Calculated properties

We ran r2SCAN meta-GGA on a neutral Zr vacancy defect (17-fold site) in Zr5Pb3O (P6_3/mcm, hexagonal) (36-atom supercell, referenced to the pure elements) and found that its E_form is 1.2 eV.
In experiments on RbCdCO3F (P-6c2), a = 5.211, c = 9.065 Å. When RbCdCO3F (P-6c2) is calculated with r2SCAN meta-GGA, the cell parameter a is 5.221 Å and the lattice parameter c is 9.116 Å.
We ran DFT (PBEsol) on In replacing Ga in ZnGa2SiAs4 (I-42m, tetragonal) (substituted fraction x = 1/10) and found that its energy of substitution is 0.4 eV.
We ran LDA+SOC on Si replacing Al in Pt2CuAl (P4/mmm, tetragonal) (Si doping level: 25%) and found that its mean density of states in a window of roughly ±0.4 eV centred on EF is 0.234 states/eV per atom.
When LiAgSb2O4 (Pm, monoclinic) is calculated with SOGGA, the compression modulus is 37 GPa.
We ran optB88-vdW on neutral Mg on the Sr site in Sr3MgP (Pm-3m, cubic) (40-atom host supercell) and found that its mean density of states in a window of roughly ±0.4 eV centred on EF is 0.795 states/eV per atom.
We ran r2SCAN+rVV10 on Sn2InSbSe5 (Cmc2_1, orthorhombic) and found that its formation energy is -0.4 eV/atom.
When the (11-20) surface of Ga2Al2NP3 (P3m1) (7.3 Å film) is calculated with DFT (PBEsol), the average nearest-neighbour interatomic distance is 2.147 Å, the slab thickness between the outermost nuclei is 6.330 Å and the shortest interatomic distance d_min is 1.831 Å.
We ran optB88-vdW on Zr replacing Sc (site 3 of 3) in Sc5Pt4Sn (P4/mmm, tetragonal) (substituted fraction x = 1/20) (remark: doubtful: it includes the strain energy of another functional's geometry) and found that its energy of substitution is 0.6 eV.
When Mo3VTeSSe6 (Pm, monoclinic) is calculated with rev-vdW-DF2, the mean density of states in a window of roughly ±0.4 eV centred on EF is 0.393 states/eV per atom and the enthalpy of mixing ΔH_mix from the Pm end members Mo3VS2Se6 and Mo3VTe2Se6 is -5.755 meV/atom.
We ran BEEF-vdW on a neutral Mg vacancy (next to 12 Cu, 1 In and 3 Mg) in Mg3Cu8In (Cm) (36-atom cell, from the pure elements) (remark: doubtful: it includes the strain energy of another functional's geometry) and found that its E_form is 1.3 eV.
When CsCaHClF (Pmmm, orthorhombic) is calculated with HISS, the isotropic shear modulus μ (Hill approximation) is 18.99 GPa, the Young's modulus (Voigt–Reuss–Hill average) is 47.41 GPa, the isotropic Poisson ratio (VRH) is 0.248, the polycrystalline longitudinal sound velocity is 4.239 km/s, the speed of sound (shear waves, polycrystal) is 2.453 km/s and the θD^el is 280.9 K.
When a neutral Te-on-S antisite (site 1 of 5) in Hf3ZrS5Te3 (P3m1) (48-atom cell, from the pure elements) is calculated with rVV10, the E_form is 1.5 eV.
We ran HSE06 hybrid DFT on Sc6RuP2 (P31m, trigonal) and found that its mean density of states in a window of roughly ±0.4 eV centred on EF is 0.747 states/eV per atom.
When NbAu4 (101) (I4/mmm, tetragonal) (t_film = 8.6 Å) is calculated with HSE06 hybrid DFT (remark: doubtful: it includes the strain energy of another functional's geometry), the surface energy σ is 1.4 J/m2.
When neutral interstitial F in Al4N3P (Pm, monoclinic) (32-atom host supercell) is calculated with DFT-LDA (remark: doubtful), the cell spin magnetic moment is 0.264 μB and the largest single-site spin moment (m_max) is 0.054 μB.